Calculated properties

crystal & space group & case & functional & remark & result & measured \\
\hline
Au8Cu7Mo & I4/mmm & middle pair & GAM & doubtful: it includes the strain energy of another functional's geometry & pair association energy (negative favors association) -0.955 eV & - \\
Lu2Si2O7 & P21/c & (010) surface, 10.6 Å film & vdW-DF2 & - & electron affinity 3.30 eV & - \\
In₈Sn₃(110) slab & C2/m, No. 12 & 8.7 Å thick film & PBEsol & - & electronic DOS in a window of about ±0.2 eV centered on the Fermi energy 0.392 states/eV per atom & - \\
CuHfSc₂(110) slab & P4/mmm, No. 123 & 6.7 Å thick film & HSE06 & - & electronic DOS in a window of about ±0.2 eV centered on the Fermi energy 0.925 states/eV per atom & - \\
CuMg₂Sc & P4mm, No. 99 & - & PBEsol & - & electronic DOS in a window of about ±0.4 eV centered on the Fermi energy 0.654 states/eV per atom & - \\
In₂Li₃ & R3̄m, No. 166 & - & r2SCAN & doubtful: it includes the strain energy of another functional's geometry & ΔH_f -0.38 eV/atom & formation enthalpy = -130.5 kJ/mol (298 K, solution calorimetry in liquid tin) \\
Al₂B₃GaN₆(101̄0) slab & P31m, No. 157 & 8.6 Å thick film & LDA & - & E_vac − E_VBM 5.39 eV & - \\
Co₁₂MoNb₂Ta & I4mm, No. 107 & neutral Mo on the Co site (site 3 of 4), 32 atoms per supercell & r2SCAN+rVV10 & - & electronic DOS in a window of about ±0.4 eV centered on the Fermi energy 0.811 states/eV per atom & - \\
InNi₂U(110) slab & Fm3̄m, No. 225 & 6.8 Å thick film & LDA & - & theoretical E_gap 0.00 eV & bulk InNi2U (MnCu2Al type, Fm-3m): band gap = 0 eV (a metal, no gap) \\
Pb₂SSe(001) slab & P4/nmm, No. 129 & 12.3 Å thick film & TASK & - & electron affinity 2.30 eV & - \\
Ga₄SrY & I4̄m2, No. 119 & - & r2SCAN & - & cell volume per atom 22.8 Å³/atom & - \\
aluminum & R3̄m, No. 166 & - & HISS & - & theoretical E_gap 0.00 eV & Al (phase not stated): band gap = 0 eV (a metal, no gap) \\
CaIrO3 & Cmcm & (110) surface, 12.1 Å film & HSE06 & doubtful & theoretical E_gap 0.65 eV & bulk CaIrO3 (post-perovskite, Cmcm): band gap = 0.34 eV (resistivity) \\
La₄Mg₃ & Cmmm, No. 65 & neutral vacancy on the La sublattice (14-fold site), supercell of 28 atoms, under magnesium-rich conditions & HSE06 & doubtful: it includes the strain energy of another functional's geometry & formation energy E_f 1.12 eV & - \\
AlGa₂Ru₃(100) slab & Cmmm, No. 65 & 6.3 Å thick film & PBEsol & - & electronic DOS in a window of about ±0.2 eV centered on the Fermi energy 1.053 states/eV per atom & - \\
RhPt2 & - & (001) film, about 12 Å thick, with Ni for the outermost Pt & LDA & - & electron work function 4.93 eV & - \\
Au₄Mg₃Y₂ & - & (101̄0)-cut slab, thickness t ≈ 8 Å (ordered-cell indices) & HSE12 & - & theoretical E_gap 0.00 eV & - \\
ZnO & Pbca & - & HSE06 & - & theoretical E_gap 2.53 eV & ZnO (phase not stated): band gap = 3.2 eV (probably optical gap) \\
GeLu₂O₇Si & Cm, No. 8 & - & PBEsol & - & bulk modulus K 142 GPa & - \\
AlPdTiZn & F4̄3m, No. 216 & neutral Ti on the Pd site, 32 atoms per supercell & HSE06 & - & electronic DOS in a window of about ±0.4 eV centered on the Fermi energy 0.285 states/eV per atom & - \\
Sc₅Si₃(101) slab & I4/mcm, No. 140 & 11.9 Å thick film & PBEsol & - & electron work function 3.43 eV & - \\
L12 Ag₃In(311) slab & - & 6.2 Å thick film & PBEsol & - & specific surface energy 1.02 J/m² & - \\
Al₅Ga₂N₇ & R3m, No. 160 & C replacing N (site 1 of 7), x_C = 14.3% & PBEsol & doubtful & theoretical widest band gap in the vicinity of the Fermi level 1.241 eV & - \\
Co₂Y₂Zn & P4/mbm, No. 127 & - & HSE06 & doubtful: it relaxed to a cell whose proportions differ from the given one's by over 8% & electronic DOS in a window of about ±0.4 eV centered on the Fermi energy 0.539 states/eV per atom & - \\
As₂BiSr₅ & I4/mcm, No. 140 & neutral vacancy on the Sr sublattice (3-fold site), 32 atoms per supercell & BEEF-vdW & - & electronic DOS in a window of about ±0.4 eV centered on the Fermi energy 0.255 states/eV per atom & - \\
Ti₅V₈ & R3̄m, No. 166 & neutral O interstitial defect, supercell of 52 atoms, under titanium-rich conditions & HSE06 & doubtful: it includes the strain energy of another functional's geometry & formation energy E_f -6.45 eV & - \\
BaNiSn & P213 & - & PBEsol & - & ΔH_f -0.47 eV/atom & - \\
Nb2Au12ZnNi & I4/mmm & - & PET-OMat-S (machine-learned potential) & - & G_VRH 19.23 GPa; VRH-averaged elastic modulus E 55.18 GPa; maximum zone-centre vibrational frequency of the computational cell 150.8 1/cm; ν (Hill average) 0.435; polycrystalline longitudinal sound velocity 3.238 km s⁻¹; speed of sound (shear waves, polycrystal) 1.098 km s⁻¹ & - \\
Cd₂Mg₂SeTe₃ & C2, No. 5 & neutral vacancy on the Te sublattice (site 1 of 3), 32-atom supercell, referenced to the pure elements & PET-OMat-S (machine-learned potential) & - & formation energy E_f 2.77 eV & - \\
NiRuW₂ & P4/mmm, No. 123 & Pd replacing Ni, sublattice concentration 1/8 & PBEsol & - & substitution energy 0.13 eV & - \\
Ge₂NiPd₂Ru(001) slab & P4₂/nmc, No. 137 & 12.7 Å thick film & LDA & doubtful: it includes the strain energy of another functional's geometry & specific surface energy 1.52 J/m² & - \\
Cr₅CuSe₈ & I4̄m2, No. 119 & - & r2SCAN & - & electronic DOS in a window of about ±0.4 eV centered on the Fermi energy 0.274 states/eV per atom; spin polarisation near the Fermi level 89.38 %; maximum local spin moment 3.412 μB & - \\